Computed values

L21 Co₂TaGa / the RPA on formation and cohesion (on r²SCAN's orbitals) (remark: from ferromagnetic hcp Co) / formation energy from exact exchange plus RPA correlation (EXX+RPA) -0.302 eV atom⁻¹
FeNi₅P(101) (P4/mmm, tetragonal) / r2SCAN / specific surface energy 2.18 J/m2
Cu₂BeI₄(101) (I-42m, tetragonal) / r²SCAN+rVV10 / specific surface energy 0.24 J/m2
Sr₂Au₆Ga₃ (R-3c, rhombohedral) / r2SCAN / modulus of rigidity 27 GPa / Young's modulus 73 GPa
YPt2Si2 (P4/nmm) / r2SCAN / calculated band-gap energy 0.00 eV [measured: band gap 0 eV (a metal, no gap)]
MnFe₇(111) (Fm-3m, cubic) / r2SCAN / specific surface energy 2.23 J/m2
BaSrMgAs₂ (Cmc2₁, orthorhombic) / HSE06 / calculated band-gap energy 1.51 eV
Sc₃Ni₆Ge₂ (Im-3m, cubic) / r2SCAN / modulus of rigidity 75 GPa / Young's modulus 191 GPa
bismuthinite (bismuth(III) sulfide) / HSE06 / calculated smallest valence-to-conduction band separation at the same k-point 2.00 eV [measured: Bi2S3 (Pnma): smallest direct gap 1.7 eV (electrodeposited film)]
LiNi₂O₄ (P4₃32, cubic) / r²SCAN+U / magnetization M 0.00 μB per atom
Ca₃SiBr₂ (C2/m, monoclinic) / HSE06 / calculated smallest valence-to-conduction band separation at the same k-point 1.30 eV
Sr₂Ca₂As₂O (I4/mmm, tetragonal) / r²SCAN+rVV10 / compression modulus 59 GPa
Ba₅Y₃Se₈ (R-3m, rhombohedral) / r2SCAN / E_form -2.20 eV atom⁻¹
TiVGaN(10-10) (P6₃mc, hexagonal) / r2SCAN / specific surface energy 1.65 J/m2
Hg₂ZnS₃ (Cmc2₁, orthorhombic) / DD-r²SCANH with spin-orbit coupling / calculated band-gap energy 1.40 eV
švenekite (calcium dihydrogen arsenate) / r²SCAN+rVV10 / E_form -1.60 eV atom⁻¹
Cd2Zn2TeSe3 (C2) / r²SCAN+rVV10 / magnetization M 0.00 μB per atom
NaCl-type thorium monocarbide / PBEsol / calculated band-gap energy 0.00 eV [measured: band gap 0 eV (a metal, no gap)]
Ba₃Mo₂O₈ (C2/c, monoclinic) / r2SCAN / ρ 5.45 g cm⁻³ / E_compound − E_competing phases 79 meV atom⁻¹ / atomisation energy per atom 5.76 eV atom⁻¹
orthorhombic perovskite TbRhO₃ / r²SCAN+U / volume per atom 11.5 Å³ per atom [measured: volume 11.51 Å³/atom (294 K, diffraction)]
Hg2Cd2ZnSe5 (I-4m2) / r²SCAN+rVV10 / volume per atom 27.3 Å³ per atom
ScCrO3 (Pnma) / r²SCAN+U+rVV10 / compression modulus 222 GPa
LiInO₂ (lithium indium oxide) (P4/nmm, tetragonal) / r2SCAN / E_form -1.82 eV atom⁻¹
Mg2V2O7 (C2/m), (110) surface / r2SCAN / specific surface energy 0.68 J/m2